* wurtzite cadmium telluride [P6_3mc, hexagonal]: PET-OMat-S (machine-learned potential) atomic volume 36 Å³ per atom [measured: CdTe (F-43m): volume 34.01 Å³/atom (diffraction)]
* Be2 Cd1 Hg1 Se4 [P3m1, trigonal]: PBE atomic volume 23 Å³ per atom
* Ag3 In1 [P-3m1, trigonal], (0001) in-plane biaxial strain of +1.2%: PBEsol atomic volume 18 Å³ per atom [measured: unstrained Ag3 In1 (Pm-3m): volume 17.79 Å³/atom (diffraction)]
* ZnO [P42/mnm]: LDA atomic volume 12 Å³ per atom [measured: ZnO (P63mc): volume 11.90 Å³/atom (293 K, diffraction)]
* Al3 In2 N6 Y1 [Cm, monoclinic]: LDA atomic volume 13 Å³ per atom
* alpha-gallium nitride: PET-OMat-S (machine-learned potential) atomic volume 12 Å³ per atom [measured: volume 11.52 Å³/atom (diffraction)]
* Al2 Co1 Ir1 [P4/mmm, tetragonal], uniaxial strain ε = +0.8% along [100]: PBEsol atomic volume 12 Å³ per atom
* Mo1 N3 Nb1 Ti1 [Amm2, orthorhombic], (001) in-plane biaxial strain of +1.6%: PET-OMat-S (machine-learned potential) atomic volume 11 Å³ per atom
* TaTiCrC [P-3m1]: PBE atomic volume 13 Å³ per atom
* C8 Si7 Sn1 [P3m1, trigonal]: PBEsol atomic volume 11 Å³ per atom
* Hf1 O8 V3 [P2/m, monoclinic]: PET-OMat-S (machine-learned potential) atomic volume 11 Å³ per atom
* Co1 Ni1 Pt2 Si4 [Pm, monoclinic]: r2SCAN atomic volume 13 Å³ per atom